Calculated properties

Compound & Space group & System & Theory & Remark & Result & experiment \\
\hline
Mo$_{2}$TiWS$_{8}$ & Pmm2 & neutral vacant S site (Va$_{S}$) (next to 2 Mo and 1 W), 24-atom host supercell & r2SCAN+D3(BJ) & - & DOS within ~0.4 eV of E$_{F}$ 0.335 states/eV per atom & - \\
Pt$_{3}$YAs & I4mm & substitutional Ag on the Pt site (Ag$_{Pt}$) (8-fold site), 1 out of 15 & r2SCAN meta-GGA & - & cell length a 4.036 Å; cell parameter along the c axis 11.30 Å; average distance from the dopant site to its 8 nearest neighbors 2.758 Å; ΔV/V (per-atom volumes) 0.804 % & - \\
In$_{2}$Au$_{3}$Pd$_{2}$Ni$_{2}$ & Cm & - & MACE-MPA-0 (machine-learned potential) & - & ΔE$_{f}$ -0.18 eV/atom & - \\
SnAu$_{8}$ & I4/mmm & - & r2SCAN meta-GGA & - & DOS within ~0.4 eV of E$_{F}$ 0.304 states/eV per atom & - \\
AlFeMnMoV & R3m & substitutional Ga on the Al site (Ga$_{Al}$), 1 out of 7 & r2SCAN meta-GGA & - & DOS within ~0.4 eV of E$_{F}$ 0.560 states/eV per atom & - \\
CdSrSbBr & R$\bar{3}$m & neutral Cd interstitial (Cd$_{i}$), 32-atom host supercell, chemical potentials taken from the elemental phases & optB88-vdW & doubtful: it includes the strain energy of another functional's geometry & E$_{f}$ 1.48 eV & - \\
(11$\bar{2}$0)-oriented SnPb$_{2}$STe$_{2}$ surface & P$\bar{3}$m1 & film thickness 4.4 Å & r2SCAN meta-GGA & - & E$_{surf}$ 0.19 J m-2 & - \\
C54 titanium disilicide & - & substitutional Re on the Si site (Re$_{Si}$), 1 out of 24 & DFT (PBEsol) & - & DOS within ~0.4 eV of E$_{F}$ 0.406 states/eV per atom & - \\
SnZn$_{2}$Pt$_{9}$ & P4/mmm & substitutional Au on the Pt site (Au$_{Pt}$) (site 1 of 4), 1 out of 18 & DFT (PBEsol) & - & DOS within ~0.4 eV of E$_{F}$ 0.643 states/eV per atom & - \\
TiIn2 & Cmmm & (100) surface, 8.5 Å film & v2-sregTM & - & DOS within ~0.2 eV of E$_{F}$ 0.864 states/eV per atom & - \\
MgZn7S5Se3 & Cm & Te substituting for S (site 3 of 5), 1 in 10 & r2SCAN meta-GGA & - & cell length a 26.65 Å; unit-cell parameter b 3.941 Å; cell parameter along the c axis 6.824 Å; average distance from the dopant site to its 4 nearest neighbors 2.569 Å; ΔV/V (per-atom volumes) 2.558 % & - \\
CrZnScO$_{4}$ & Imma & substitutional S on the O site (S$_{O}$) (next to 2 Cr, 1 Sc and 1 Zn), 1 out of 16 & DD-r2SCANH & - & computed largest gap near E$_{F}$ 4.587 eV; computed energy gap between occupied and unoccupied states 4.587 eV; net spin magnetisation per cell 0.000 μB; highest spin moment of any atom 2.571 μB & - \\
ZnMn$_{6}$GeN$_{2}$ & P4/mmm & substitutional Mg on the Zn site (Mg$_{Zn}$), 1 out of 4 & HSE12s & - & net spin magnetisation per cell 100.2 μB; highest spin moment of any atom 4.020 μB & - \\
Al$_{3}$Ga$_{2}$In$_{2}$As$_{7}$ & Cm & neutral vacant As site (Va$_{As}$) (site 2 of 7), 56-atom host supercell & HSE06 hybrid DFT & - & computed largest gap near E$_{F}$ 0.212 eV; computed energy gap between occupied and unoccupied states 0.000 eV & - \\
Ni$_{3}$Ti$_{3}$Ge$_{2}$Si & P$\bar{6}$2m & neutral vacant Ge site (Va$_{Ge}$), 27-atom host supercell & r2SCAN meta-GGA & - & DOS within ~0.4 eV of E$_{F}$ 0.778 states/eV per atom & - \\
Mg$_{8}$C$_{8}$GeN$_{15}$ & R3m & closely spaced impurity pair & HISS & doubtful: it includes the strain energy of another functional's geometry & pair interaction energy E$_{int}$ (negative values indicate attraction) -3.557 eV & - \\
Ta3W3Mo & R3m & Cr substituting for Mo, 1 in 4 & DFT (PBEsol) & - & substitutional energy 0.66 eV & - \\
Mo$_{4}$W$_{3}$Ta & Pmmm & substitutional vanadium on the W site (site 2 of 2), 1 out of 12 & vdW-DF3-opt1 & - & substitutional energy -0.23 eV & - \\
Ta2NbRu & Fm-3m & (110) surface, 9.0 Å film & r2SCAN meta-GGA & - & E$_{surf}$ 2.69 J m-2 & - \\
Y2CF2 & P-3m1 & - & HSE06 hybrid DFT & - & cell length a 3.652 Å; cell parameter along the c axis 6.363 Å; crystallographic density D$_{x}$ 5.146 g/cm3; average nearest-neighbor distance ⟨d$_{NN}$⟩ 2.403 Å; shortest interatomic distance 2.379 Å & a = 3.665, c = 6.297 Å (300 K, powder XRD) \\
(110)-oriented HgEu surface & Pm$\bar{3}$m & film thickness 8.1 Å & HSE06 hybrid DFT & - & net magnetization 3.61 μ_B/atom & - \\
(0001)-oriented Mo$_{4}$Ti surface & R$\bar{3}$m & film thickness 13.6 Å & DFT (PBEsol) & - & DOS within ~0.2 eV of E$_{F}$ 0.674 states/eV per atom & - \\
Mo2C & P-31m & (10-10) surface, 4.5 Å film & HSE06 hybrid DFT & - & DOS within ~0.2 eV of E$_{F}$ 0.708 states/eV per atom & - \\
V$_{5}$S$_{4}$ & I4/m & substitutional Sn on the vanadium site (Sn$_{V}$) (7-fold site), 1 out of 15 & SOGGA & - & DOS within ~0.4 eV of E$_{F}$ 0.676 states/eV per atom & - \\